DFT results

C40 CrSi2 [P6222] was studied in BEEF-vdW, where its formation energy per atom equals -0.34 eV atom⁻¹. Experiment gives it a formation enthalpy of -23.1 kcal/mol (298 K).
Within vdW-DF3-opt2, CsCl-type TmAu [Pm-3m] is found to have a formation energy per atom of -0.94 eV atom⁻¹.
Within PET-MAD (a learned potential that was trained on r2SCAN), at its own relaxed structure and not DFT's, alpha-SrSiO3 [C2/c] is found to have a formation energy per atom of -3.28 eV atom⁻¹. Experiment gives it a formation enthalpy of -1601 kJ/mol, or -3.319 eV/atom (298 K).
Nb2Cs3AsSe11 [Cc, no. 9] was studied in PBE0, where its formation energy per atom equals -0.88 eV atom⁻¹.
Within r2SCAN, tetragonal barium molybdate(VI) is found to have a formation energy per atom of -2.76 eV atom⁻¹. Measurements on it find a formation enthalpy of -370 kcal/mol, or -2.67 eV/atom (298 K).
Bi4Pb7Se13 [C2/m, no. 12] was studied in vdW-DF-cx, where its formation energy per atom equals -0.46 eV atom⁻¹.
BSb [F-43m] was studied in PBE+D3, where its formation energy per atom equals 0.35 eV atom⁻¹.
hexagonal InSc3 [P63/mmc, no. 194] was studied in r2SCAN+D3, where its formation energy per atom equals -0.40 eV atom⁻¹.
scacchite (manganese dichloride) was studied in SCAN, where its formation energy per atom equals -1.57 eV atom⁻¹. In experiments on MnCl2 (R-3m), the formation enthalpy is -115.2 kcal/mol (CdCl2 type, 298 K).
SmBiW2O9 [Pnma] was studied in HSEsol, where its formation energy per atom equals -2.37 eV atom⁻¹.
Within MS2, SnSr2Se5 [P21212, no. 18] is found to have a formation energy per atom of -1.27 eV atom⁻¹.
alpha-copper indium selenide was studied in PBE0, where its formation energy per atom equals -0.61 eV atom⁻¹. As measured, it has a formation enthalpy of -200 kJ/mol, or -0.52 eV/atom.
Within BEEF-vdW, with its ensemble's spread, cubic Laves phase Co2Zr is found to have a formation energy per atom of -0.29 eV atom⁻¹. When it is measured, the formation enthalpy is -107 kJ/mol (298 K, direct synthesis calorimetry).
Within r2SCAN, B2 IrSc [Pm-3m, no. 221] is found to have a formation energy per atom of -1.13 eV atom⁻¹. Experimentally, it has a formation enthalpy of -180 kJ/mol (give or take 0.031, by direct synthesis calorimetry).
ZrSe3 (zirconium triselenide) [P21/m, no. 11] was studied in r2SCAN0, where its formation energy per atom equals -1.33 eV atom⁻¹.
Within r2SCANh, Ga4Pb4GeS12 [P-421c, no. 114] is found to have a formation energy per atom of -0.75 eV atom⁻¹.